Computed values

| Crystal | Symmetry | Case | Method | Remark | Result | experimental value |
|---|---|---|---|---|---|---|
| K4PbF6 | R-3c | neutral Pb vacancy, 44-atom cell, from the pure elements | DFT-PBEsol | doubtful | energy of formation 3.48 eV | - |
| SrZn2Al5 | Immm | point defect Ga(Al) (7-fold site), 1 in 20 | DFT-HSE06 | - | substitution energy -0.12 eV | - |
| SnSi4C5 | Cm | - | DFT (LDA) | - | computed largest E_g near the Fermi energy 1.021 eV; computed highest occupied to lowest unoccupied eigenvalue gap 1.021 eV | - |
| NiCu3 | Pmmn | (001) face, 17.2 Å film | r²SCAN+rVV10 | - | WF 4.86 eV | - |
| Hf5ZrO2 | C2 | - | DFT-PBEsol | - | electronic DOS in a window of about ±0.4 eV centered on the Fermi energy 0.578 states/eV per atom; E_mix (ref. Zr3O and Hf3O, both P6322) 0.224 meV atom⁻¹ | - |
| manganese disilicide | I4/mmm | (001) face, 11.0 Å film | BLYP+SOC | doubtful: it includes the strain energy of another functional's geometry | γ_surf 0.87 J m-2 | - |
| SrGaSi | P-6m2 | point defect Ge(Ga), 1 in 8 | TASK | - | electronic DOS in a window of about ±0.4 eV centered on the Fermi energy 0.300 states/eV per atom | - |
| RhPd2Cu9 | P4/mmm | - | DFT-r2SCAN | - | electronic DOS in a window of about ±0.4 eV centered on the Fermi energy 0.549 states/eV per atom | - |
| Ti2Mo2N3 | I4/mmm | (100) surface, 8.4 Å film | vdW-DF3-opt1 | - | WF 3.66 eV | - |
| Ag6InAl | R-3 | (11-20) face, 11.5 Å film | HSEsol | - | electronic DOS in a window of about ±0.2 eV centered on the Fermi energy 0.230 states/eV per atom | - |
| SrRu2GeAs | I4mm | (100) face, 8.5 Å film | DFT-PBEsol | - | electronic DOS in a window of about ±0.2 eV centered on the Fermi energy 0.854 states/eV per atom | - |
| MgAuIn | F-43m | Sn substituting for In, 1 in 16 | DFT-PBEsol | doubtful | substitution energy -0.27 eV | - |
| ScPd5In2 | I4/mmm | point defect Vac(Sc) (q = 0), 32-atom cell, from the pure elements | MACE-MPA-0 (machine-learned potential) | - | energy of formation 4.02 eV | - |
| NiCu2Si | I-4m2 | - | r²SCAN+rVV10 | - | electronic DOS in a window of about ±0.2 eV centered on the Fermi energy 0.395 states/eV per atom; mean Fermi velocity ⟨v_F⟩ 7.357 10⁵ m/s | - |
| TaNO | C2/m | Bi substituting for Ta (next to 4 N and 2 O), 1 in 16 | optPBE-vdW | doubtful: it includes the strain energy of another functional's geometry | substitution energy 7.41 eV | - |
| wolframite-type magnesium molybdate | - | - | DFT-HSE06 | - | computed largest E_g near the Fermi energy 3.926 eV; computed highest occupied to lowest unoccupied eigenvalue gap 3.926 eV | MgMoO4 (C2/m): optical gap 4.97 eV (the energy at which the edge's Urbach tails converge, from 100 to 500 K, by optical absorption, on a single crystal) |